Computed values

Nb5CoSi2 (P-4m2, #115) was studied in PBEsol, where its elastic stiffness constant C33 equals 401.4 GPa, its elastic stiffness constant C44 equals 56.63 GPa, its ν_VRH equals 0.317, its longitudinal acoustic velocity (polycrystalline average) equals 6.293 km/s, its polycrystalline transverse sound velocity equals 3.256 km/s and its ΘD (elastic) equals 437.4 K.

CuInBr4 (I-4, #82) was studied in PBEsol, where its elastic stiffness constant C33 equals 18.16 GPa, its elastic stiffness constant C44 equals 8.86 GPa, its ν_VRH equals 0.215, its longitudinal acoustic velocity (polycrystalline average) equals 1.829 km/s, its polycrystalline transverse sound velocity equals 1.102 km/s and its ΘD (elastic) equals 115.9 K.

Co2WGe3 (P-4m2, #115) (using the Co2WSi3 cell parameters) was studied in PBEsol, where its elastic stiffness constant C33 equals 416.9 GPa, its elastic stiffness constant C44 equals 61.39 GPa, its ν_VRH equals 0.354, its longitudinal acoustic velocity (polycrystalline average) equals 5.936 km/s, its polycrystalline transverse sound velocity equals 2.818 km/s and its ΘD (elastic) equals 398.1 K.

Within PBEsol, CaSe (P63/mmc, #194) is found to have an elastic stiffness constant C33 of 117.6 GPa, an elastic stiffness constant C44 of 34.12 GPa, a ν_VRH of 0.239, a longitudinal acoustic velocity (polycrystalline average) of 4.964 km/s, a polycrystalline transverse sound velocity of 2.907 km/s and a ΘD (elastic) of 325.1 K.

In experiments on CoB (Pnma), the Debye temperature is 696 K (calorimetric, low-temperature specific heat). CoB (I41/amd, #141) was studied in PBEsol, where its elastic stiffness constant C33 equals 574.3 GPa, its elastic stiffness constant C44 equals 171.3 GPa, its ν_VRH equals 0.301, its longitudinal acoustic velocity (polycrystalline average) equals 8.239 km/s, its polycrystalline transverse sound velocity equals 4.395 km/s and its ΘD (elastic) equals 743.5 K.

Within r2SCAN, Fr3HCl2 (P-3m1) is found to have an elastic stiffness constant C33 of 16.45 GPa, an elastic stiffness constant C44 of 9.46 GPa, a ν_VRH of 0.290, a longitudinal acoustic velocity (polycrystalline average) of 1.957 km/s, a polycrystalline transverse sound velocity of 1.065 km/s and a ΘD (elastic) of 101.5 K.

KLaZr2O6 (P4/mmm, #123) was studied in PBEsol, where its elastic stiffness constant C33 equals 348.6 GPa, its elastic stiffness constant C44 equals 67.75 GPa, its ν_VRH equals 0.280, its longitudinal acoustic velocity (polycrystalline average) equals 7.197 km/s, its polycrystalline transverse sound velocity equals 3.980 km/s and its ΘD (elastic) equals 548.9 K.

Experiment gives WC (P-6m2) a C33 of 972 GPa (single crystal), a C44 of 328 GPa (single crystal), a Poisson's ratio of 0.22 (298 K), a longitudinal speed of sound of 6655 m/s, a transverse speed of sound of 4.18 km/s (ultrasonic) and a Debye temperature of 493 K (calorimetric). Within PBEsol, hexagonal WC (P-6m2) is found to have an elastic stiffness constant C33 of 984.9 GPa, an elastic stiffness constant C44 of 321.2 GPa, a ν_VRH of 0.208, a longitudinal acoustic velocity (polycrystalline average) of 7.134 km/s, a polycrystalline transverse sound velocity of 4.331 km/s and a ΘD (elastic) of 655.1 K.

When NbO2 (I41/a) is measured, the C33 is 388 GPa (low-temperature phase (distorted rutile), single crystal, low temperature), the C44 is 94 GPa (295 K, ultrasonic velocities), the Poisson's ratio is 0.319 (tetragonal, 296 K, Hill average from single-crystal constants, ultrasonic pulse), the longitudinal speed of sound is 7.877 km/s (tetragonal, 298 K, Hill average from single-crystal constants, ultrasonic pulse), the transverse speed of sound is 4.069 km/s (tetragonal, 298 K, Hill average from single-crystal constants, ultrasonic pulse) and the Debye temperature is 591 K (single crystal, 295 K, from elastic constants, ultrasonic pulse transit times). body-centered tetragonal NbO2 (I41/a, #88) was studied in r2SCAN, where its elastic stiffness constant C33 equals 393.5 GPa, its elastic stiffness constant C44 equals 91.99 GPa, its ν_VRH equals 0.330, its longitudinal acoustic velocity (polycrystalline average) equals 7.822 km/s, its polycrystalline transverse sound velocity equals 3.943 km/s and its ΘD (elastic) equals 578.9 K.

La2Sb2Te3 (R-3m, #166) was studied in rVV10, where its elastic stiffness constant C33 equals 60.21 GPa, its elastic stiffness constant C44 equals 10.08 GPa, its ν_VRH equals 0.338, its longitudinal acoustic velocity (polycrystalline average) equals 2.695 km/s, its polycrystalline transverse sound velocity equals 1.332 km/s and its ΘD (elastic) equals 136.6 K.

Within PBEsol, RuCuCo2Al4 (I4/mmm) is found to have an elastic stiffness constant C33 of 236.7 GPa, an elastic stiffness constant C44 of 131.1 GPa, a ν_VRH of 0.264, a longitudinal acoustic velocity (polycrystalline average) of 6.936 km/s, a polycrystalline transverse sound velocity of 3.929 km/s and a ΘD (elastic) of 565.9 K.

Sc2V3Rh (R-3m, #166) was studied in r2SCAN, where its elastic stiffness constant C33 equals 195.2 GPa, its elastic stiffness constant C44 equals 38.65 GPa, its ν_VRH equals 0.426, its longitudinal acoustic velocity (polycrystalline average) equals 5.400 km/s, its polycrystalline transverse sound velocity equals 1.944 km/s and its ΘD (elastic) equals 259.0 K.

ordered Mg0.5Cd0.5S (P-3m1, #164) was studied in PBEsol, where its elastic stiffness constant C33 equals 164.2 GPa, its elastic stiffness constant C44 equals 17.87 GPa, its ν_VRH equals 0.341, its longitudinal acoustic velocity (polycrystalline average) equals 5.133 km/s, its polycrystalline transverse sound velocity equals 2.519 km/s and its ΘD (elastic) equals 316.9 K.

Experimentally, CdO (cubic, Fm-3m) has a Debye temperature of 415 K. wurtzite CdO (initially wurtzite) was studied in r2SCAN, where its elastic stiffness constant C33 equals 94.21 GPa, its elastic stiffness constant C44 equals 19.02 GPa, its ν_VRH equals 0.427, its longitudinal acoustic velocity (polycrystalline average) equals 4.336 km/s, its polycrystalline transverse sound velocity equals 1.548 km/s and its ΘD (elastic) equals 205.7 K.

SrHOBr (P63mc, #186) was studied in optB88-vdW, where its elastic stiffness constant C33 equals 67.17 GPa, its elastic stiffness constant C44 equals 9.84 GPa, its ν_VRH equals 0.332, its longitudinal acoustic velocity (polycrystalline average) equals 3.884 km/s, its polycrystalline transverse sound velocity equals 1.946 km/s and its ΘD (elastic) equals 238.8 K.

Ti2Ir4Ni2B (I4/mmm, #139) was studied in PBEsol, where its elastic stiffness constant C33 equals 391.0 GPa, its elastic stiffness constant C44 equals 88.54 GPa, its ν_VRH equals 0.327, its longitudinal acoustic velocity (polycrystalline average) equals 5.403 km/s, its polycrystalline transverse sound velocity equals 2.739 km/s and its ΘD (elastic) equals 391.5 K.